1. matlockite-type ClLaO (100) surface, 8.1 Å film: PBE electron affinity 1.2 eV
2. Ge2NiPd2Ru (P-4m2), Fe_Ru center, 1 in 4: SevenNet-l3i5 (machine-learned potential) substitution energy 0.0 eV
3. O5Ta2 (010) surface (Cmmm), 13.0 Å film: LAK (remark: doubtful: it includes the strain energy of another functional's geometry) surface energy 0.7 J/m²
4. GeHfN4Si (Cm): PBE (remark: doubtful: it includes the strain energy of another functional's geometry) energy of mixing from HfGe2N4 and HfSi2N4 in the R3m structure 25.86 meV/atom
5. wurtzite ZnO (P63mc), (10-10) surface, 11.4 Å film: PBE+D4 electron affinity 4.9 eV; vs expt.: electron affinity 4.6 eV (single crystal, (10-10) face, sputtered and annealed, extrapolated to time zero after annealing, ARUPS)
6. BeOs2Si (110) surface (Fm-3m), 4.1 Å film: PBEsol density of states within about 0.2 eV of the Fermi level 1.161 states/eV per atom
7. monoclinic CLi2O3 (001) surface, 5.8 Å film: PBE0@PBE theoretical smallest direct gap 7.514 eV; vs expt.: bulk CLi2O3 (C2/c): optical gap 7.5 eV (roughly, between 7.1 and 7.6 eV by the onset's assumed shape, at 295 K, by reflection electron energy loss spectroscopy)
8. AlCu2GaO4 (11-20) surface (P-3m1), 7.4 Å film: PBE theoretical smallest direct gap 0.874 eV
9. NbW (Cmmm), (100) surface, 8.0 Å film: PBEsol work function 4.0 eV
10. Ge2Sn (P-6m2), neutral Ge_Sn center (next to 3 Ge and 1 Sn), 36-atom cell: HSE06+D3(BJ) theoretical gap between filled and empty levels 0.161 eV
11. cubic Ag2O (111) surface (Pn-3m), 8.3 Å film: r2SCAN ionization energy 5.2 eV
12. ordered Hf0.5Ti0.5O2 (100) surface (I-4m2), 3.9 Å film: HSE03 theoretical band gap 5.0 eV; vs expt.: Hf0.5Ti0.5O2 (orthorhombic, Pbcn): optical gap 3.42 eV (film, as deposited, indirect allowed transition, XPS Hf:Ti 0.48:0.52, optical absorption)